[PBEsol] K2CuAs (space group Cmcm, #63): cell volume per atom = 27.1 Å3/atom
[PBE] MgNi3C2 (space group P6_422, #181): cell volume per atom = 9.7 Å3/atom
[PET-OMat-S (machine-learned potential)] GeSi2O6 (space group C222, #21), (001) biaxial strain, ε = -0.5%: cell volume per atom = 14.8 Å3/atom
[PBEsol] K2LiBiI6 (space group Fm-3m, #225): cell volume per atom = 41.3 Å3/atom
[PET-MAD-S 1.6 (machine-learned potential)] TaNb2C3 (space group R32): cell volume per atom = 11.6 Å3/atom
[PBEsol] IrCu2 (space group P-3m1, #164): cell volume per atom = 12.5 Å3/atom
[SevenNet-l3i5 (machine-learned potential)] PbIBr (space group P4/nmm): cell volume per atom = 38.5 Å3/atom
[r2SCAN] titanium orthosilicate (space group Cmmm, #65), (001) biaxial strain, ε = +0.5%: cell volume per atom = 9.2 Å3/atom
[PET-OMat-S (machine-learned potential)] rock-salt magnesium monosulfide (space group Fm-3m, #225), (111) biaxial strain, ε = +0.75%: cell volume per atom = 18.0 Å3/atom [lab value: unstrained MgS (Fm-3m): volume 17.61 Å³/atom (diffraction)]
[PBEsol] GeHf2O6 (space group C222, #21), (100) biaxial strain, ε = +1.5%: cell volume per atom = 21.9 Å3/atom
[PBEsol] PdNiCu4Ga4 (space group P4mm, #99): cell volume per atom = 13.0 Å3/atom
[MACE-MPA-0 (machine-learned potential)] willemite-II trisilicon tetranitride (space group I-43d, #220): cell volume per atom = 9.8 Å3/atom [lab value: Si3N4 (P63/m): volume 10.39 Å³/atom (200 K, diffraction)]